Calculated properties

| Compound | Symmetry | System | Functional | Remark | Result | measured |
|---|---|---|---|---|---|---|
| MgB2O4 | Cccm | - | DFT (PBEsol) | - | mean atomic volume 8.2 Å3/atom | - |
| SrW2O6 | C2/m, No. 12 | -0.5% biaxial strain parallel to (001) | r2SCAN meta-GGA | - | calculated smallest direct gap 1.673 eV | - |
| D022 VPt3 | I4/mmm | +1% biaxial strain in the (100) plane | r2SCAN meta-GGA | - | mean atomic volume 14.9 Å3/atom | unstrained VPt3 (I4/mmm): volume 14.58 Å³/atom (diffraction) |
| NaLi2As | Fm-3m, No. 225 | - | vdW-DF-cx | without LO-TO splitting | top zone-centre optical mode 328 1/cm | - |
| In6P5As | C222, No. 21 | - | DFT (PBEsol) | - | directionally averaged hole effective mass (harmonic mean) 0.084 m_0; isotropic shear modulus μ (Hill approximation) 31.27 GPa; VRH-averaged elastic modulus E 80.82 GPa; νH 0.292; Vickers hardness (empirical model) 4.722 GPa | - |
| Au2AgSn | I-4m2, No. 119 | - | DFT (PBEsol) | without LO-TO splitting | top zone-centre optical mode 139 1/cm | - |
| Y4MgAg | P4/mmm, No. 123 | - | DFT (PBEsol) | - | in-plane ρλ product 11.58 10⁻¹⁶ Ω m²; ρλ along the c-axis 23.91 10⁻¹⁶ Ω m²; νH 0.328; isotropic aggregate VP 3.806 km/s; S-wave velocity of the polycrystalline material 1.926 km/s; θD from the mean sound velocity 214.3 K | - |
| NaSr2LaSe4 | P2/m, No. 10 | - | vdW-DF-cx | - | calculated band gap 1.50 eV | - |